First-principles data

| Compound | Symmetry | Method | Remark | Volume [Å³/atom] | measured |
|---|---|---|---|---|---|
| Ni5O8 | #12 | r2SCAN | not the ground state | 9 | - |
| ordered BeGe0.5Si0.5AsP | #1 | OFR2 | - | 18 | - |
| Fe5Ni7 | #65 | PBEsol | - | 11 | - |
| AuPdTi3Zr | #139 | r2SCAN | - | 18 | - |
| BaMnPtO6 | P312 | CHGNet 0.3.0 (machine-learned potential) | - | 15 | - |
| Au13Cu2 | #2 | MACE-MPA-0 (machine-learned potential) | - | 17 | - |
| Ti3Ru2Cu | P4/mmm | r²SCAN+SOC | - | 14 | - |
| As2Mo2P | #8 | HISS | - | 16 | - |
| Sc2In3 | P4/m | r2SCAN | - | 23 | - |
| ordered BaSe0.5Te0.5 | #59 | SevenNet-l3i5+D3(BJ) (machine-learned potential) | - | 39 | - |
| ordered In0.25Al0.625Ga0.125Sb0.25As0.75 | #42 | mBEEF | - | 26 | - |
| Al2AsInP2 | #44 | HSE06 | - | 23 | - |
| Br6CsI3Rb2 | #12 | PBEsol | - | 37 | - |
| C2Hf2NTa | #156 | r2SCAN | - | 12 | - |
| D019 Fe3Ge | P63/mmc | PBEsol | - | 11 | volume 12.21 Å³/atom (diffraction) |
| Mg3Ni2Sr | #191 | PBEsol | - | 20 | - |